Within r2SCAN+D3(BJ), ordered In₀.₅Ga₀.₅At₃ (space group C2) is found to have a hole mass (harmonic mean over directions) of 0.921 m_e, a highest zone-centre vibration of the computed cell of 158.2 cm⁻¹ and an energy of mixing from InAt3 and GaAt3 in the C2/m structure of 4.496 meV/atom.
the vanadium sulfide VS₂ (space group R-3m) (in the NbS₂ lattice) was studied in rVV10, where its density of states within about 0.2 eV of the Fermi level equals 0.460 states/eV per atom, its mean Fermi velocity equals 1.222 10⁵ m/s, its spin polarisation near the Fermi level equals 81.92 % and its largest spin moment on one atom equals 1.053 μB.
TiAu₄ intermetallic (space group I4/m) (-0.75% [100] uniaxial strain) was studied in DFT-PBEsol (remark: without LO-TO splitting), where its highest zone-center phonon frequency equals 208 cm⁻¹.
ordered Ba₀.₅Sr₀.₅CuGa (space group P-3m1) was studied in DFT-r2SCAN (remark: doubtful), where its Drude plasma energy (along c) equals 3.375 eV.
Within HISS, YZrO2 (space group P4/mmm) is found to have a calculated band gap of 0.00 eV.
YNbO4 (space group P2/c) was studied in DFT (LDA), where its calculated smallest direct gap equals 3.725 eV. In experiments on YNbO4 (C2/c), the band gap is 4.4 eV (transmittance).
PbB₂HfS₆ (space group R-3) was studied in DFT (LDA), where its volume equals 20.7 Å³ per atom.
ZrCu₂Zn intermetallic (space group Fm-3m) was studied in DFT-PBEsol, where its density of states within about 0.2 eV of the Fermi level equals 0.337 states/eV per atom and its mean Fermi velocity equals 5.554 10⁵ m/s.
Sc₃AgGa₂ intermetallic (space group P4/mmm) was studied in DFT-PBEsol, where its density of states within about 0.2 eV of the Fermi level equals 0.777 states/eV per atom.
Within DFT-PBEsol, ordered In₀.₅Al₀.₅Te (space group I4/mcm) is found to have a volume of 29.0 Å³ per atom.
Within DFT-PBEsol, the mercury beryllium selenide Hg₃Be₂Se₅ (space group R3m) is found to have a calculated band gap of 0.00 eV.
Pb2HgSTe2 (space group Imm2) was studied in DFT-PBEsol (remark: without LO-TO splitting), where its highest zone-center phonon frequency equals 154 cm⁻¹.
SbBr₃ (space group P-1) (pressurized to 3 GPa) was studied in HSE06+D3(BJ), where its volume equals 28.6 Å³ per atom. In the lab, SbBr3 (P212121) at ambient pressure shows a volume of 34.39 Å³/atom (diffraction).
Within DD-RSH-CAM, ordered Al₂Sn₀.₅Si₀.₅Se (space group I-4) is found to have a calculated band gap of 1.46 eV.
the tin hafnium oxide SnHfO₃ (space group R3m) was studied in PET-OMAD-S+D3(BJ) (machine-learned potential), where its bulk modulus equals 129 GPa.
Within MACE-MPA-0 (machine-learned potential), LaZrNi4Ga2 (space group P-6m2) is found to have a shear modulus (Hill average) of 42.27 GPa, a Young's modulus (Hill average) of 111.0 GPa, an elastic constant C11 of 191.5 GPa, an elastic constant C12 of 85.75 GPa, an elastic constant C13 of 70.64 GPa and an elastic constant C33 of 103.3 GPa.
Within DFT-PBEsol, MoCu2Ag (space group P4/mmm) is found to have a lowest optical phonon at the zone centre (negative if imaginary) of 94.43 cm⁻¹, a resistivity from phonons at 300 K (in the basal plane) of 9.503 μΩ cm, a resistivity from phonons at 300 K (along c) of 21.69 μΩ cm, an electron-phonon coupling constant λ of 0.376 and an electrons' mean free path at 300 K of 9.629 nm.
Within DFT-r2SCAN, the barium magnesium selenide BaMgSe₂ (space group Cmcm) is found to have a formation energy of -1.91 eV per atom.
ordered Sr₀.₅Ca₀.₅Cl₂ (space group P4/mmm) was studied in DFT-PBEsol (remark: doubtful: the cell and its end members may not have kept one structure), where its energy of mixing from SrCl2 and CaCl2 in the Fm-3m structure equals 6.742 meV/atom.
YInO3 (space group Pnma) (at 6 GPa) was studied in HISS+SOC, where its calculated band gap equals 5.61 eV. In experiments on YInO3 (P63cm) at ambient pressure, the band gap is 3.8 eV (powder, diffuse reflectance edge).
ordered In₀.₅Ga₀.₅S₀.₅Se₀.₅ (space group Cm) was studied in HSE06+D3(BJ), where its calculated smallest direct gap equals 2.388 eV.
Within r2SCAN+SOC, SrPt₂Zn₃ intermetallic (space group P6/mmm) (applied [11-20]–[1-100] shear of +2.25%) is found to have a density of states within about 0.2 eV of the Fermi level of 0.339 states/eV per atom, an energy relative to the unstrained cell of 1.215 meV/atom and a shear stress of 0.929 GPa.
Within DFT-r2SCAN, Ti₅Ga intermetallic (space group Cmmm) (+3% [001] uniaxial strain, lateral dimensions fixed) is found to have a lowest optical phonon at the zone centre (negative if imaginary) of 158.4 cm⁻¹.
Within r2SCAN+D3(BJ), ordered Al₀.₂₅In₀.₇₅Te₂ (space group Cm) is found to have a calculated band gap of 0.00 eV.